compound & space group & case & lab value & method & remark & result \\
\hline
Li$_{3}$Ag & P6$_{3}$/mmc, no. 194 & Pd$_\text{Ag}$ center, 25% Pd substitution & - & PBEsol & - & unit cell dimension a 5.658 Å; cell parameter along the c axis 4.566 Å; mean dopant–neighbour distance over the 12 closest atoms 2.772 Å; relative variation of the volume per atom -3.140 % \\
rock-salt NbC (0 0 1) & Fm$\bar{3}$m, no. 225 & slab thickness = 6.7 Å & NbC (Fm-3m): mean surface energy 2.35 J/m² & SevenNet-0 (machine-learned potential) & - & γ$_{surf}$ 1.61 J/m2 \\
PtTe & R$\bar{3}$m, no. 166 & isolated sheet, 2L & - & PBE+D3(BJ) & - & work function Φ 4.58 eV \\
ScMn2S3 & Immm & - & - & PET-OMat-S (machine-learned potential) & - & volume per atom 17.3 Å³/atom \\
AuCuSn$_{2}$ (10$\bar{1}$0) & P$\bar{3}$m1, no. 164 & slab thickness = 14.9 Å & - & PBE & - & work function Φ 4.21 eV \\
PtNiSi$_{2}$ (0 1 0) & Pmc2$_{1}$, no. 26 & slab thickness = 17.3 Å & - & PBE & doubtful: it includes the strain energy of another functional's geometry & γ$_{surf}$ 2.07 J/m2 \\
Sn3Ge5 & Cm & - & - & PBEsol & doubtful: it includes the strain energy of another functional's geometry & E$_{form}$ 0.10 eV atom⁻¹ \\
BN & P$\bar{6}$m2, no. 187 & neutral v$_\text{B}$ center (site 1 of 2), 36-atom host supercell, B-rich regime & - & MACE-MPA-0 (machine-learned potential) & doubtful: it includes the strain energy of another functional's geometry & defect formation enthalpy ΔH$_{f}$ 7.03 eV \\
BaSnPCl & R3m, no. 160 & - & - & optB88-vdW & - & volume per atom 32.3 Å³/atom \\
Heusler Co$_{2}$MnSi & Fm$\bar{3}$m, no. 225 & - & - & PBEsol & doubtful: the average over energy may be far from the value at the Fermi level itself, and can even change the other way & spin polarisation in the vicinity of the Fermi level 60.37 % \\
gamma-AlH$_{3}$ (0 1 0) & - & slab thickness = 3.7 Å & bulk AlH3 (R-3c): optical gap 3.72 eV (powder, UV-vis diffuse reflectance absorption edge) & HSE06+D3(BJ) & - & computed minimum vertical band gap 4.442 eV \\
antifluorite Li$_{2}$Te (3 1 1) & Fm$\bar{3}$m, no. 225 & slab thickness = 11.8 Å & - & PBEsol & - & γ$_{surf}$ 0.61 J/m2 \\
Ag$_{2}$ZnSiO$_{4}$ & Pc, no. 7 & - & - & r2SCAN & - & E$_{form}$ -1.63 eV atom⁻¹ \\
LiGaAsI & R3m, no. 160 & neutral Ga$_\text{i}$ center, 28-atom host supercell, chemical potentials taken from the elemental phases & - & PBE+D3(BJ) & doubtful: it includes the strain energy of another functional's geometry & defect formation enthalpy ΔH$_{f}$ 1.55 eV \\
Mg4S3Te & P3m1 & - & - & PBEsol & - & volume per atom 24.9 Å³/atom \\
HfCoNiSi2 & C2/m & Al substituting for Si (next to 3 Co, 1 Ni and 1 Si), 1 in 12 & - & r2SCAN+SOC & - & density of states N(E) averaged over approximately E$_{F}$ ± 0.4 eV 0.589 states/eV per atom \\